First-principles data

crystal  space group  system  observed  theory  remark  result
BrCsIRb  I4/mmm  -  -  PBEsol  -  longitudinal sound speed in the polycrystalline material 2.363 km/s; polycrystalline shear wave velocity 1.311 km/s; elastic Debye temperature θ<sub>D</sub> 127.1 K
YOI  P4/nmm  sheet, 1 layer  -  LDA  -  ionization energy 6.46 eV
Fe5Co2Pt2Ni  P2/m  -  -  PBEsol  doubtful  DOS within ~0.4 eV of E<sub>F</sub> 0.887 states/eV per atom; near-E<sub>F</sub> spin polarization -42.51 %
tetragonal PdO  P42/mmc  neutral Pd interstitial, 32-atom cell, Pd-rich  -  MACE-MPA-0 (machine-learned potential)  -  E<sub>f</sub> 2.06 eV
Mg<sub>2</sub>O<sub>3</sub>Zn  P2/m  -  -  r2SCAN  -  cell parameter a 5.175 Å; b 2.991 Å; unit cell dimension c 7.319 Å
HfPt2S6  C2/m  -  -  PBE+D3(BJ)  -  mean interlayer d-spacing 5.458 Å
Si<sub>4</sub>TiW  F222  (110) surface, 8.1 Å film  -  PBEsol  -  nearest-neighbor distance averaged over all atoms 2.476 Å; slab thickness between the outermost nuclei 7.310 Å; smallest interatomic separation 2.424 Å
K3Na3Sb2O8  P2  -  -  MACE-MPA-0+D3(BJ) (machine-learned potential)  -  cell volume per atom 14.8 A^3/atom
C<sub>2</sub>SiTa  R3m  substitutional P impurity at the C site (PC) (next to 3 Si and 1 Ta), 1 in 14  -  PBE  -  energy of substitution -0.38 eV
Na2BiSbSe4  Imma  -  -  PBE  -  D<sub>calc</sub> 5.350 g/cm^3; nearest-neighbor distance averaged over all atoms 2.959 Å; cell parameter a 8.432 Å; b 8.511 Å; unit cell dimension c 11.98 Å; average bond length from Bi to its 6 closest atoms 2.970 Å
BiSSbTe<sub>2</sub>  R3m  two-dimensional crystal, 3 layers  -  MS2  doubtful: the gap is so narrow that the bands may be crossed or inverted  calculated E<sub>gap</sub> 0.05 eV
potassium sulphide  Fm-3m  (111) surface, 4.2 Å film  -  PBEsol  -  CBM depth below vacuum 1.20 eV
CNbOV  R3m  (11-20) surface, 4.6 Å film  -  r2SCAN  -  DOS within ~0.2 eV of E<sub>F</sub> 0.470 states/eV per atom
Al<sub>2</sub>AsGaSb<sub>2</sub>  Imm2  -  -  PET-MAD-S 1.6 (machine-learned potential)  -  formation energy -0.32 eV atom⁻¹
ScAlInGaO6  R3  -  -  GW (G₀W₀@PBE)  -  calculated E<sub>gap</sub> 4.78 eV
trigonal dititanium carbide  R-3m  -  -  PBE  -  DOS within ~0.2 eV of E<sub>F</sub> 0.641 states/eV per atom; Fermi velocity averaged over the Fermi surface 2.860 10⁵ m/s
Au  Fm-3m  -  -  PBE  -  DOS within ~0.2 eV of E<sub>F</sub> 0.275 states/eV per atom; Fermi velocity averaged over the Fermi surface 13.64 10⁵ m/s
LaO<sub>4</sub>Zn<sub>3</sub>  P-43m  -  -  MACE-MPA-0 (machine-learned potential)  -  G<sub>H</sub> 17.73 GPa; VRH Young's modulus 50.22 GPa; maximum phonon frequency at Γ (simulation cell) 453.4 cm-1; ΔE<sub>mix</sub> vs. F-43m ZnO and F-43m LaO 20.29 meV/atom; Poisson's ratio (Hill) 0.416; longitudinal sound speed in the polycrystalline material 4.707 km/s
Fe<sub>6</sub>NiPt  P-6m2  -  -  PBEsol  doubtful: it relaxed to a cell whose proportions differ from the given one's by over 8%  net magnetization 0.77 Bohr magnetons per atom
Zr3TiO8  I-42m  neutral H interstitial, 24-atom cell  -  PBE  -  net magnetic moment of the simulation cell (spin only) 1 μB; maximum local spin moment 0.520 μB
Ni<sub>2</sub>Pt  P-3m1  (10-11) surface, 10.7 Å film  -  SevenNet-l3i5 (machine-learned potential)  -  surface formation energy 2.07 J/m²
orthorhombic germanium monosulfide  Pnma  -  smallest direct gap = 1.59 eV (single crystal, 295 K, photoreflectance)  PBEsol  -  calculated lowest direct band-gap energy E<sub>dir</sub> 1.068 eV
silicon dioxide  Ima2  neutral O vacancy (VO) (site 3 of 3), 36-atom cell, O-rich  -  PBEsol  -  E<sub>f</sub> 5.35 eV
zinc blende gallium(III) phosphide  F-43m  (110) surface, 5.8 Å film  bulk GaP (F-43m): smallest direct gap = 2.78 eV (298 K, at zone centre)  HSE06@PBE  -  calculated lowest direct band-gap energy E<sub>dir</sub> 1.541 eV